Calculated properties

We ran SCAN on GeGaSbSe (P3m1) and found that its average electron effective mass is 0.17 m_0. When Ni4BGe (P4/mmm) is calculated with PBEsol, the compression modulus is 200 GPa. When manganese(II) niobate (P42/mnm) is calculated with CHGNet 0.3.0 (machine-learned potential), the softest optical mode frequency at q = 0 (negative if unstable) is -101.2 cm-1. We ran PBEsol on Pt2Sn3 (P63/mmc) and found that its formation enthalpy is -0.54 eV atom⁻¹. We ran PBEsol on Cs2YScO4 (P-3m1) and found that its average volume per atom is 16.9 Å³/atom. We ran HSE06+D3 on CO2 (Pa-3) (at 4 GPa) and found that its average volume per atom is 11.9 Å³/atom. Measurements on CO2 (Pa-3) at ambient pressure find a volume of 14.82 Å³/atom (150 K, diffraction). When CdMnS2 (R3m) is calculated with r2SCAN (remark: not the ground state), the softest optical mode frequency at q = 0 (negative if unstable) is 64.97 cm-1. When CrCo2B4 (Immm) is calculated with TM, the formation enthalpy is -0.46 eV atom⁻¹. We ran LDA on Zn3STe2 (P3m1) (uniaxial strain ∥ [1-100]: +1%) (remark: doubtful: the gap is so narrow that the bands may be crossed or inverted) and found that its calculated E_g is 0.10 eV. We ran PET-OMAD-S (machine-learned potential) on ZrCd2Sb (I-4m2) and found that its C44 is 41.74 GPa, its Poisson's ratio ν_H in the Hill approximation is 0.301, its longitudinal sound velocity v_l (polycrystalline) is 4.036 km s⁻¹, its polycrystalline transverse sound velocity is 2.153 km s⁻¹ and its θ_D^el is 258.4 K. When C18H12Br4 (P-1) is calculated with rVV10, the average volume per atom is 12.5 Å³/atom. When magnesium monosulfide (Cmcm) is calculated with mBEEF, the average electron effective mass is 0.55 m_0.